PBE+D3(BJ) run on Cu2PI (P-6m2), at 1.5 GPa finished: electronic DOS in a window of about ±0.4 eV centered on the Fermi energy = 0.378 states/eV per atom
MACE-MPA-0 (machine-learned potential) run on TiSi2O6 (#21), P2-ordered, unlike-pair fraction 33% finished: total energy minus that of the C222 configuration in which 67% of pairs are unlike = 13.09 meV/atom
PET-MAD-S 1.6 (machine-learned potential) run on KSn3P3 (#62), ε_[010] = -1.2%, uniaxial finished: E_strained − E_unstrained = 0.911 meV/atom, uniaxial stress (tension positive) = -0.844 GPa
GGA-PBEsol run on Cu2InGaO4 (#164), ε_[1-100] = -1.2%, uniaxial finished: electron effective mass = 0.46 m_e
GGA-PBE run on BaAl2HfO6 (#155), P = 4 GPa finished: mean atomic volume = 10.8 A^3/atom
LDA run on Mg4GeSiO8 (#156), (0001) in-plane biaxial strain of -1.5% finished: E_strained − E_unstrained = 3.628 meV/atom, half-trace of the in-plane stress tensor (compression negative) = -3.785 GPa
SevenNet-0 (machine-learned potential) run on Y2Hf2O7 pyrochlore, P = 8 GPa (remark: without LO-TO splitting) finished: top zone-centre optical mode = 814 cm⁻¹
WC run on BeZnSeTe (#156) (remark: doubtful; without LO-TO splitting) finished: top zone-centre optical mode = 502 cm⁻¹
GW (G₀W₀@PBE) run on Li2CaGeO4 (#121), (001) in-plane biaxial strain of -1.5% finished: calculated E_gap = 6.80 eV
GGA-PBE run on CsCl-type CuZr finished: cell length a = 3.271 angstrom, D_calc = 7.346 g cm⁻³, mean nearest-neighbour (NN) spacing = 2.832 angstrom, shortest Zr–X distance (X in the first shell) = 2.832 angstrom, distance from Zr to its farthest first-shell neighbor = 2.832 angstrom [measured: a = 3.262 Å (CsCl type); CuZr (amorphous): density 7.3 g/cm³ (metallic glass)]
rev-vdW-DF2 run on Ge2VSbTe5 (#156) finished: cell length a = 4.160 angstrom, length of lattice vector c = 16.67 angstrom, D_calc = 6.355 g cm⁻³, mean nearest-neighbour (NN) spacing = 2.876 angstrom, shortest Ge–X distance (X in the first shell) = 2.886 angstrom, distance from Ge to its farthest first-shell neighbor = 3.090 angstrom
LDA run on Au3Sn (#221) finished: electronic DOS in a window of about ±0.2 eV centered on the Fermi energy = 0.344 states/eV per atom, Voigt–Reuss–Hill shear modulus = 15.60 GPa, isotropic Young's modulus in the Voigt–Reuss–Hill (VRH) scheme = 45.22 GPa, stiffness matrix element C11 = 168.2 GPa, stiffness matrix element C12 = 137.9 GPa, stiffness matrix element C44 = 15.92 GPa
r²SCAN run on Al2O3 (#160) (remark: without LO-TO splitting) finished: top zone-centre optical mode = 864 cm⁻¹ [measured: Al2O3 (corundum, R-3c): highest zone-centre phonon 751 cm⁻¹ (ceramic, Raman backscattering)]
GGA-PBEsol run on Mo2Se3Te, ultrathin sheet (remark: doubtful) finished: electron affinity = 4.06 eV
GGA-PBE run on LaYTa2O8 (#3), ε_[010] = +0.5%, uniaxial finished: cell length a = 5.237 angstrom, cell length b = 5.699 angstrom, length of lattice vector c = 5.419 angstrom, D_calc = 7.417 g cm⁻³, mean nearest-neighbour (NN) spacing = 2.005 angstrom, shortest La–X distance (X in the first shell) = 2.399 angstrom
GGA-PBEsol run on CaMg14Nb (#187), +1.6% biaxial strain in (0001), no Poisson relaxation finished: electronic DOS in a window of about ±0.4 eV centered on the Fermi energy = 0.620 states/eV per atom, E_strained − E_unstrained = 3.513 meV/atom, half-trace of the in-plane stress tensor (compression negative) = 1.487 GPa
GGA-PBEsol run on InAl2P3 (P3m1) finished: electron effective mass = 0.43 m_e
MS2 run on AlPO4 (#82) finished: calculated E_gap = 6.28 eV [measured: AlPO4 (phase not stated): optical gap 8.1 eV]
SevenNet-l3i5 (machine-learned potential) run on Zn6WO8 (#225) finished: stiffness matrix element C11 = 125.0 GPa, stiffness matrix element C12 = 141.5 GPa, stiffness matrix element C44 = 54.08 GPa
r²SCAN run on Y2Si2O7 (#11) finished: hole effective mass mh* harmonically averaged over directions = 4.150 m_e
vdW-DF-cx run on Ba2SrZr3O9 (P4/mmm) (remark: doubtful: it includes the strain energy of another functional's geometry) finished: formation enthalpy = -3.61 eV per atom
optB88-vdW run on LaLuAl2O6 (#155), with the lattice vectors of LaScAl2O6 finished: calculated E_gap = 4.77 eV
GGA-PBE run on Ag2PbO2 (#15) finished: mean atomic volume = 18.7 A^3/atom [measured: volume 17.34 Å³/atom (diffraction)]
PET-OMAD-S (machine-learned potential) run on Ge3Si (#164), ε_[0001] = +0.8%, uniaxial finished: E_strained − E_unstrained = 0.638 meV/atom, uniaxial stress (tension positive) = 1.108 GPa